With DFT-PBEsol, we obtain for tetragonal BiCuSeO (P4/nmm) an a of 3.899 angstrom and a c-axis lattice parameter of 8.888 angstrom. As measured, it has a = 3.921, c = 8.913 Å (ZrCuSiAs-type tetragonal, powder, XRD refinement).
With DFT-PBEsol, we obtain for Cs2ScTlCl6 (Fm-3m) an a of 10.93 angstrom, a mass density of 3.708 g/cc, a mean nearest-neighbor separation of 2.800 angstrom and an average distance from Cs to its 12 nearest neighbors of 3.872 angstrom.
Calculations on orthorhombic ordered Hf$_{0.5}$Ti$_{0.5}$N (Pmmn) with DFT-PBEsol yield an a of 3.095 angstrom, a cell parameter along the b axis of 4.375 angstrom, a c-axis lattice parameter of 6.163 angstrom, a mass density of 10.12 g/cc, a mean nearest-neighbor separation of 2.150 angstrom and a shortest interatomic distance of 2.116 angstrom.
With DFT-PBEsol, we obtain for substitutional Ga on the Si site (Ga$_{Si}$) (site 1 of 7) in rhombohedral ordered Ge$_{0.125}$Si$_{0.875}$ (R3m) (substituted fraction x = 1/28) an a of 3.860 angstrom, a c-axis lattice parameter of 38.01 angstrom, a doped-site bond distance d$_{avg}$, averaged over the 4 nearest neighbours of 2.402 angstrom and a relative variation of the volume per atom of 0.384 %.
Calculations on Zr$_2$CSn MAX phase (P6$_3$/mmc) with DFT-r2SCAN yield an a of 3.382 angstrom and a c-axis lattice parameter of 14.61 angstrom. As measured, Zr2CSn (P63/mmc) has a = 3.358, c = 14.57 Å (211 MAX phase).
Calculations on normal spinel MgIn$_2$O$_4$ with DFT-r2SCAN yield an a of 8.945 angstrom, a mass density of 5.902 g/cc, a mean nearest-neighbor separation of 2.074 angstrom and an average distance from Mg to its 4 nearest neighbors of 2.031 angstrom. As measured, it has a = 8.81 Å (spinel, inverse spinel).
With DFT-PBEsol, we obtain for a substitutional Fe atom (Fe$_{Au}$) in fcc Au (substituted fraction x = 1/27) an a of 4.069 angstrom, a doped-site bond distance d$_{avg}$, averaged over the 12 nearest neighbours of 2.837 angstrom and a relative variation of the volume per atom of -0.818 %.
Calculations on trigonal InGaAsSb (P3m1) with DFT-PBE yield an a of 4.371 angstrom and a c-axis lattice parameter of 7.264 angstrom.
With DFT-PBEsol, we obtain for orthorhombic HInO$_2$ (Pmn2$_1$) an a of 3.293 angstrom, a cell parameter along the b axis of 4.555 angstrom, a c-axis lattice parameter of 5.295 angstrom, a mass density of 6.182 g/cc, a mean nearest-neighbor separation of 1.433 angstrom and a shortest interatomic distance of 1.086 angstrom. In experiments on HInO2 (Pmn21), a = 3.27, b = 4.56, c = 5.26 Å (diffraction, on the paper's own axes) and the density is 6.25 g/cm³ (X-ray density).
With DFT-PBEsol, we obtain for substitutional Ba on the Y site (Ba$_{Y}$) in monoclinic YSc$_2$N$_3$ (C2/m) (substituted fraction x = 1/5) an a of 5.688 angstrom, a cell parameter along the b axis of 9.997 angstrom, a c-axis lattice parameter of 3.288 angstrom, a doped-site bond distance d$_{avg}$, averaged over the 6 nearest neighbours of 2.545 angstrom and a relative variation of the volume per atom of 3.700 %.
With DFT-PBE, we obtain for rhombohedral InAg$_3$O$_2$ (R$\bar{3}$m) an a of 6.493 angstrom and a c-axis lattice parameter of 9.892 angstrom.
With DFT-PBEsol, we obtain for monoclinic ordered Sn$_{0.5}$Ge$_{0.5}$O$_2$ (P2$_1$/c) an a of 5.475 angstrom, a cell parameter along the b axis of 4.632 angstrom, a c-axis lattice parameter of 5.482 angstrom, a mass density of 6.583 g/cc, a mean nearest-neighbor separation of 1.922 angstrom and an angle β between the conventional lattice vectors a and c of 112.1 deg.
With DFT-r2SCAN, we obtain for substitutional Sr on the K site (Sr$_{K}$) in rhombohedral KPd$_2$O$_3$ (R$\bar{3}$m) (substituted fraction x = 1/8) an a of 6.149 angstrom, a c-axis lattice parameter of 18.13 angstrom, a doped-site bond distance d$_{avg}$, averaged over the 6 nearest neighbours of 2.567 angstrom and a relative variation of the volume per atom of -0.646 %.
With DFT-PBE, we obtain for substitutional Zn on the Li site (Zn$_{Li}$) in rhombohedral Li$_2$PNO$_6$ (R32) (substituted fraction x = 1/8) an a of 4.923 angstrom, a c-axis lattice parameter of 15.63 angstrom, a doped-site bond distance d$_{avg}$, averaged over the 6 nearest neighbours of 2.161 angstrom and a relative variation of the volume per atom of -0.748 %.
Calculations on rhombohedral BiRuO$_3$ (R3c) with DFT-PBE yield an a of 5.796 angstrom and a c-axis lattice parameter of 12.74 angstrom.
Calculations on rhombohedral Pt$_3$PdBi$_8$ (R$\bar{3}$) with DFT-PBE yield an a of 9.694 angstrom, a c-axis lattice parameter of 11.76 angstrom, a mass density of 12.30 g/cc, a mean nearest-neighbor separation of 2.816 angstrom and an average distance from Bi to its 4 nearest neighbors of 2.888 angstrom.
With DFT-PBEsol, we obtain for Ge3Si3N8 (Imm2) an a of 5.636 angstrom, a cell parameter along the b axis of 5.660 angstrom, a c-axis lattice parameter of 7.993 angstrom, a mass density of 5.394 g/cc, a mean nearest-neighbor separation of 1.856 angstrom and an average distance from Ge to its 4 nearest neighbors of 1.929 angstrom.
Calculations on trigonal Mg$_2$CdZn$_3$O$_6$ (P3m1) with DFT-PBEsol yield an a of 3.051 angstrom and a c-axis lattice parameter of 15.03 angstrom.
Calculations on monoclinic KH$_2$N (P2$_1$/m) with DFT-r2SCAN yield an a of 4.541 angstrom, a cell parameter along the b axis of 3.748 angstrom and a c-axis lattice parameter of 6.156 angstrom. Experimentally, KH2N (P21/m) has a = 4.586, b = 3.904, c = 6.223 Å (on the paper's own axes).
With DFT-PBEsol, we obtain for substitutional Sb on the Si site (Sb$_{Si}$) in rhombohedral TiSiC$_2$ (R3m) (substituted fraction x = 1/7) an a of 3.196 angstrom, a c-axis lattice parameter of 16.19 angstrom, a doped-site bond distance d$_{avg}$, averaged over the 4 nearest neighbours of 2.123 angstrom and a relative variation of the volume per atom of 3.035 %.
Calculations on La2TaNbO8 (C2) with DFT-r2SCAN yield an a of 7.283 angstrom, a cell parameter along the b axis of 11.49 angstrom and a c-axis lattice parameter of 5.175 angstrom.
Calculations on rhombohedral SnSb$_2$Te$_4$ (R$\bar{3}$m) with rev-vdW-DF2 yield an a of 4.365 angstrom, a c-axis lattice parameter of 41.55 angstrom, a mass density of 6.341 g/cc, a mean nearest-neighbor separation of 3.084 angstrom and an average interlayer distance d of 13.85 angstrom. When it is measured, a = 4.31, c = 41.7 Å (hR7, electron diffraction) and the density is 6.493 g/cm³ (trigonal, calculated from lattice parameters).
With PBE+D3(BJ), we obtain for substitutional P on the Se site (P$_{Se}$) (site 2 of 3) in trigonal NbWSe$_3$Te (P3m1) (substituted fraction x = 1/12) an a of 3.382 angstrom, a c-axis lattice parameter of 13.01 angstrom, a doped-site bond distance d$_{avg}$, averaged over the 3 nearest neighbours of 2.420 angstrom and a relative variation of the volume per atom of -0.554 %.
Calculations on substitutional N on the O site (N$_{O}$) (site 2 of 5) in monoclinic TaVO$_5$ (P2$_1$/m) (10% N-doped) with DFT-r2SCAN yield an a of 3.897 angstrom, a cell parameter along the b axis of 3.764 angstrom, a c-axis lattice parameter of 12.50 angstrom, a doped-site bond distance d$_{avg}$, averaged over the 2 nearest neighbours of 2.008 angstrom and a relative variation of the volume per atom of 1.436 %.